Simulation summary

formula  symmetry  system  method  calculated electronic band gap [eV]  measured
Hf3ZrO8  Amm2  +1.6% biaxial strain in the (100) plane, other dimensions held  PBE0@PBE  7.10  -
rutile NbO₂  -  -  HSE06  0.00  NbO2 (I41/a): band gap 0.88 eV
hexagonal Rb₅AgTe₃  P-62m  cell parameters taken from K₅AgTe₃  HSE06@PBE  1.89  -
Pb3VN3  Cmcm  -  WC  0.00  -
tetragonal Sr₂ZrRuO₆  I4/m  -  r2SCAN+rVV10  0.00  -
orthorhombic YScIn₂N₄  Pmm2  ε_[100] = +1.6%, uniaxial  optB88-vdW  1.07  -
trigonal ordered Na₀.₅Li₀.₅S  P-3m1  -  PBE  1.15  -
trigonal VSnS₄  P3m1  under biaxial strain of -0.75% in the (0001) plane  HSE06  0.37  -
tetragonal CdSnO₂  P4/nmm  -  rSCAN  0.00  -
tetragonal TiH₂  -  under biaxial strain of +0.5% in the (110) plane  WC  0.00  unstrained TiH2 (phase not stated): band gap 0 eV (a metal, no gap)
cubic Cs₂HgInF₆  Fm-3m  external pressure of 3 GPa  PBEsol  0.00  -
trigonal Hf₂ZrCN₂  P-3m1  ε_[0001] = +1%, uniaxial  PBE  0.00  -
rhombohedral KLiBi₂O₆  R32  cell parameters taken from KLiNb₂O₆  HSE06@PBE  1.43  -
monoclinic ordered Hf₀.₄Ti₀.₆N  C2/m  under biaxial strain of +1% in the (001) plane  r2SCAN  0.00  -
cubic Mn₃GaN  Pm-3m  ε_biax = +1.5% in the (001) plane, all other strains zero  LDA  0.00  -
trigonal PdAu₃Sn  P3m1  -  revTPSS  0.00  -
Ba2YTaO6  Fm-3m  -  HSEsol  4.86  band gap 4.6 eV (powder, diffuse reflectance)
hexagonal CdIn₂SnO₆  P-6m2  cell parameters taken from ZnIn₂SnO₆  PBE  0.00  -
ordered W₀.₅Mo₀.₅S₂  -  sheet, uniaxial strain εxx = +3.2%, x ∥ shortest lattice vector  HSE06@PBE  2.22  -
TaS₂  -  sheet, ε_biax = +0.75% in plane  r2SCAN  0.00  -
trigonal Al₈Te₂Se₃S₃  P3m1  -  HSE06@PBE  1.04  -
orthorhombic LiSbSe₂  Pmmn  -  HSEsol  0.35  -
tetragonal ZrSi₅N₈  I-4  ε_[100] = -1.6%, uniaxial  WC  2.76  -
tetragonal KMgAs  P4/nmm  cell parameters taken from KMgSb  GW (G0W0@LDA)  1.12  -